r2SCAN+rVV10 predicts that Ag2AuSbSe4 [I-4, no. 82] has an E_f of -0.05 eV/atom.

r²SCAN gives BaAg(CO3)2 [C2/c, no. 15] an E_f of -1.65 eV/atom.

r²SCAN predicts that BaPaMoO6 [P-31c, no. 163] has an E_f of -3.04 eV/atom.

r²SCAN predicts that CaRh6In5 [Cmmm, no. 65] has an E_f of -0.55 eV/atom.

r2SCAN+rVV10 predicts that Cu2(SeH)Se [C2/m] has an E_f of -0.12 eV/atom.

r2SCAN+rVV10 gives BiSc6Te5 [C2/m, no. 12] an E_f of -1.22 eV/atom.

When LaMnO3 (Pnma) is measured, the formation enthalpy is -1425 kJ/mol (298.15 K, experimental standard enthalpy). r2SCAN+U gives cubic perovskite LaMnO3 an E_f of -2.96 eV/atom.

r²SCAN predicts that Pt6Zn5Ge [Immm] has an E_f of -0.52 eV/atom.

r²SCAN predicts that Sc2Mn3Si [C2, no. 5] has an E_f of -0.36 eV/atom.

r2SCAN+U predicts that Be2MnF6 [C2/c] has an E_f of -3.31 eV/atom.

r2SCAN+rVV10 gives C9H11NO6S [P-1, no. 2] an E_f of -0.53 eV/atom.

r²SCAN gives Mg2ZnAl2 [P4/mbm] an E_f of 0.04 eV/atom.

r²SCAN predicts that FeRh2Ir [I-4m2, no. 119] has an E_f of -0.10 eV/atom.

r²SCAN predicts that SnGe2Si [I-42d, no. 122] has an E_f of 0.04 eV/atom.

r²SCAN predicts that Zr6TiZn5 [Cmmm, no. 65] has an E_f of -0.25 eV/atom.

r²SCAN gives PdBiSb [P213, no. 198] an E_f of -0.26 eV/atom.

r²SCAN predicts that Ta3GeC [Cmcm, no. 63] has an E_f of -0.57 eV/atom.

r²SCAN predicts that YAg6Ga2 [P4/mmm, no. 123] has an E_f of -0.20 eV/atom.

r2SCAN+rVV10 gives C12H25NO5 [P1] an E_f of -0.42 eV/atom.

r²SCAN predicts that RaAuO2 [C2/m, no. 12] has an E_f of -1.53 eV/atom.

r²SCAN predicts that MnFeCo2 [Imm2, no. 44] has an E_f of -0.14 eV/atom.

r²SCAN predicts that Pd4Ge [Cmmm] has an E_f of -0.33 eV/atom.

r²SCAN gives Ca4Pt2Ag [R-3m, no. 166] an E_f of -0.72 eV/atom.

r²SCAN predicts that Zr4NbAl3 [P4/mmm, no. 123] has an E_f of -0.36 eV/atom.

r²SCAN predicts that Y4ScIn3 [R-3m, no. 166] has an E_f of -0.47 eV/atom.

r²SCAN gives TlAgTeF6 [P3, no. 143] an E_f of -1.93 eV/atom.

r²SCAN gives MnCoPd6 [P4/mmm, no. 123] an E_f of -0.18 eV/atom.

r2SCAN+rVV10 predicts that BaMgAgSb2 [I-4m2, no. 119] has an E_f of -0.70 eV/atom.

r2SCAN+U predicts that RaFe2CmO5 [P4/mmm, no. 123] has an E_f of -2.46 eV/atom.

r²SCAN gives Hf2RhIr [Cmcm] an E_f of -1.03 eV/atom.

r²SCAN gives Na2Y2B2TeO10 [P21/c, no. 14] an E_f of -2.65 eV/atom.

r2SCAN+rVV10 gives Cs2CaMgBi2 [P-4m2] an E_f of -0.78 eV/atom.